With PBEsol, we obtain for chalcopyrite ZnSnN2 in I-42d (at 2.5 GPa) (remark: without LO-TO splitting) a highest zone-center phonon frequency of 652 cm⁻¹.

With LDA, we obtain for intermetallic Sc$_{2}$HfRh$_{2}$ in P$\bar{3}$m1 (remark: without LO-TO splitting) a highest zone-center phonon frequency of 250 cm⁻¹.

With r²SCAN, we obtain for LuInGa$_{2}$N$_{4}$ (lutetium indium gallium nitride) in I$\bar{4}$ (remark: without LO-TO splitting) a highest zone-center phonon frequency of 638 cm⁻¹.

Calculations on intermetallic LaCeIr$_{2}$Ga$_{6}$ in Amm2 (+2% equibiaxial strain in (001)) with MACE-MPA-0 (machine-learned potential) (remark: without LO-TO splitting) yield a highest zone-center phonon frequency of 241 cm⁻¹.

Calculations on Rb$_{2}$VBr$_{4}$I$_{2}$ in C2/m with PBEsol (remark: without LO-TO splitting) yield a highest zone-center phonon frequency of 246 cm⁻¹.

With MACE-MPA-0 (machine-learned potential), we obtain for Ga4AlPAs4 in R3m (remark: without LO-TO splitting) a highest zone-center phonon frequency of 404 cm⁻¹.

Calculations on CdHfN$_{2}$ (cadmium hafnium nitride) in R$\bar{3}$m (+1.6% equibiaxial strain in (0001)) with r²SCAN (remark: without LO-TO splitting) yield a highest zone-center phonon frequency of 596 cm⁻¹.

Calculations on HfSnPtSe6 in R3 (at 4.5 GPa) with rVV10 (remark: without LO-TO splitting) yield a highest zone-center phonon frequency of 214 cm⁻¹.

With PBEsol, we obtain for MgFeO2 in I41/amd (remark: without LO-TO splitting) a highest zone-center phonon frequency of 484 cm⁻¹.

With HSE06, we obtain for ZrPd2Ag in I4/mmm (remark: without LO-TO splitting) a highest zone-center phonon frequency of 187 cm⁻¹.

Calculations on InSbS$_{3}$ in C2/m (-1% equibiaxial strain in (100)) with rVV10 (remark: without LO-TO splitting) yield a highest zone-center phonon frequency of 301 cm⁻¹.

Calculations on Na$_{3}$PS$_{4}$ in Pmn2$_{1}$ (lattice fixed to that of Ag$_{3}$PS$_{4}$) with MACE-MPA-0 (machine-learned potential) (remark: without LO-TO splitting) yield a highest zone-center phonon frequency of 559 cm⁻¹. When unstrained Na3PS4 (P-421c) is measured, the highest zone-centre phonon is 570 cm⁻¹ (powder, 100 K, Raman).